DFT results

Calculations on zinc-blende BeS (F-43m) with HSE yield a calculated band-gap energy of 4.08 eV. Experiment gives it a band gap of 5.5 eV.
Calculations on monoclinic LiBH3 (C2/m) with HSE yield a calculated band-gap energy of 6.19 eV.
With r²SCAN+rVV10, we obtain for K3Au3As2 (R-3m) a calculated band-gap energy of 1.06 eV.
With HSE, we obtain for CaPo (Fm-3m) a calculated band-gap energy of 2.07 eV.
Calculations on GaAlSb2 (P-4m2) with HSE yield a calculated band-gap energy of 1.07 eV.
With HSE, we obtain for tetragonal Ba3SiO5 (I4/mcm) a calculated band-gap energy of 4.97 eV.
Calculations on orthorhombic ScMn2 (Cmcm) with r²SCAN yield a calculated band-gap energy of 0.00 eV.
With HSE, we obtain for monoclinic Ca2(O2)F2 (C2/m) a calculated band-gap energy of 5.81 eV.
With HSE, we obtain for trigonal AlSiO3 (P-31m) a calculated band-gap energy of 6.82 eV.
With HSE, we obtain for Ba3SiI2 (Fddd) a calculated band-gap energy of 0.58 eV.
Calculations on triclinic SrH4P2O6 (P-1) with HSE06+D3 yield a calculated band-gap energy of 8.49 eV.
With HSE, we obtain for hexagonal Rb2Se2 (P-62m) a calculated band-gap energy of 1.90 eV.
With HSE, we obtain for tetragonal NaAlTe2 (I4/mcm) a calculated band-gap energy of 2.06 eV.
With r²SCAN, we obtain for Al (P6/mmm) a calculated band-gap energy of 0.00 eV. In the lab, Al (Fm-3m) shows a band gap of 0 eV (a metal, no gap).
Calculations on tetragonal Rb2K5O2Br3 (I4/mmm) with HSE yield a calculated band-gap energy of 2.13 eV.
Calculations on Cs2SO4 (Pnma) with HSE yield a calculated band-gap energy of 7.02 eV.
Calculations on orthorhombic Cr2SiO4 (Fddd) with HSE yield a calculated band-gap energy of 3.94 eV.
Calculations on Sc4AuCd3 (P4/mmm) with r²SCAN yield a calculated band-gap energy of 0.00 eV.
With r²SCAN+U, we obtain for triclinic Zr2MoO6 (P-1) a calculated band-gap energy of 1.49 eV.
Calculations on tetragonal Ba2NbVO6 (I4/mmm) with r²SCAN yield a calculated band-gap energy of 0.00 eV.
Calculations on hexagonal ErPbH (P-6m2) with HSE (remark: 4f levels left out) yield a calculated band-gap energy of 0.00 eV.
With HSE, we obtain for BaSi(PO4)2 (C2/m) a calculated band-gap energy of 7.40 eV.
With HSE, we obtain for monoclinic MgSb2O6 (C2/m) a calculated band-gap energy of 3.15 eV. In experiments on MgSb2O6 (P42/mnm), the optical gap is 4.05 eV (the middle of three measurements from 3.86 to 4.3 eV, at an unstated temperature).
Calculations on Ca4N2S (Cmcm) with HSE yield a calculated band-gap energy of 1.91 eV.
Calculations on Ta2O5 (C2) with HSE yield a calculated band-gap energy of 3.89 eV. In the lab, Ta2O5 (phase not stated) shows a band gap of 4.2 eV (300 K).
Calculations on wurtzite ZnSe (P6_3mc) with HSE yield a calculated band-gap energy of 2.46 eV. When it is measured, the band gap is 2.79 eV (wurtzite, 0 K).
Calculations on Zr2NiP2 (P63/mmc) with r²SCAN yield a calculated band-gap energy of 0.00 eV.
With HSE, we obtain for tetragonal ordered InAs0.5P0.5 (P-4m2) a calculated band-gap energy of 0.89 eV.
With HSE, we obtain for ikunolite (Bi4S3) (R-3m) a calculated band-gap energy of 0.00 eV.
Calculations on cubic ordered Mg0.25Cd0.75S (P-43m) with r²SCANh yield a calculated band-gap energy of 2.71 eV.
With GW (G0W0@r²SCAN), we obtain for Sr2Sc2O5 (Ima2) a calculated band-gap energy of 5.30 eV.
Calculations on Zr5NbC6 (C2/m) with r²SCAN yield a calculated band-gap energy of 0.00 eV.